Calculated properties

r2SCAN gives CaLa2Pt3As3 in R-3c a V/N of 22 Å3/atom.
As measured, WB (I41/amd) has a volume of 10.27 Å³/atom (diffraction). r2SCAN predicts that β-WB in Cmcm has a V/N of 10 Å3/atom.
r2SCAN predicts that Sr2InSbO6 in P21/c has a V/N of 13 Å3/atom.
r2SCAN predicts that Y12Si24N43 in Cmm2 has a V/N of 12 Å3/atom.
r2SCAN gives rhombohedral Hg₃Ag₂₁Si₇BO₃₂ in R3, #146 a V/N of 13 Å3/atom.
r2SCAN predicts that orthorhombic TiZrHfSi₄SbSe in Pmm2, #25 has a V/N of 18 Å3/atom.
r2SCAN predicts that rhombohedral Hf₂C in R3̄m, #166 has a V/N of 16 Å3/atom.
r2SCAN gives tetragonal Sn₅Ru₈Ta₃ in P4/mmm, #123 a V/N of 16 Å3/atom.
r2SCAN predicts that Ta8SeS in C2/m has a V/N of 19 Å3/atom.
In the lab, GeO2 (P42/mnm) shows a volume of 9.20 Å³/atom (diffraction). HSE06 gives orthorhombic germania in Pbcn, #60 a V/N of 9 Å3/atom.
HSE06 gives orthorhombic AlGaN₂ in Pmc2₁, #26 a V/N of 11 Å3/atom.
r²SCAN+U predicts that tetragonal CrGa₃O₆ in P4̄m2, #115 has a V/N of 10 Å3/atom.
r2SCAN gives tetragonal PdMg₉Si₁₀P₂₀ in I4̄, #82 a V/N of 21 Å3/atom.
r2SCAN gives trigonal Be₂₄Sc₂C₉N₆ in P3̄1m, #162 a V/N of 7 Å3/atom.
r²SCAN+rVV10 predicts that tetragonal Ga₅AgBa₄Se₁₂ in P4̄, #81 has a V/N of 28 Å3/atom.
r²SCAN+rVV10 predicts that orthorhombic AlIn₂Mg₃P₃Se₂S in Pmn2₁, #31 has a V/N of 24 Å3/atom.
r²SCAN+rVV10 gives rhombohedral In₂Cd₂Se₅ in R3m, #160 a V/N of 28 Å3/atom.
HSE06 predicts that orthorhombic NiMg₂O₄ in Cmmm, #65 has a V/N of 10 Å3/atom.
r2SCAN gives tetragonal Ag₅Os₄Re₅Hf₁₂ in P4/mmm, #123 a V/N of 18 Å3/atom.
r2SCAN gives monoclinic RuBiO₄ in P2₁/c, #14 a V/N of 13 Å3/atom.
r2SCAN gives Hf3N in P6322 a V/N of 17 Å3/atom.
HSE06 predicts that triclinic V₇Ti₁₆PdO₄₀ in P1̄, #2 has a V/N of 11 Å3/atom.
r²SCANh gives triclinic RhAg₁₆B₁₅O₃₂ in P1, #1 a V/N of 14 Å3/atom.
r2SCAN gives orthorhombic PtPd₂As in Pnma, #62 a V/N of 16 Å3/atom.
HSE06 gives orthorhombic Mg₃B₂N₄ in Ccce, #68 a V/N of 14 Å3/atom.
In experiments on AgVO3 (C2/c), the volume is 14.08 Å³/atom (diffraction). r2SCAN gives alpha-AgVO3 in C2/c a V/N of 14 Å3/atom.
r2SCAN predicts that RhPd2As6 in P21/c has a V/N of 18 Å3/atom.
r2SCAN gives tetragonal Ru₂TiSc₂BaGe in P4/nmm, #129 a V/N of 21 Å3/atom.
r2SCAN predicts that cubic GaCu₂Sc₃ in F4̄3m, #216 has a V/N of 18 Å3/atom.
r²SCAN+U gives monoclinic WNbO₅ in P2/m, #10 a V/N of 14 Å3/atom.
r2SCAN predicts that LaCu2AlSe4 in P3121 has a V/N of 23 Å3/atom.
r2SCAN predicts that trigonal AlCo₂Si₂ in P3̄m1, #164 has a V/N of 12 Å3/atom.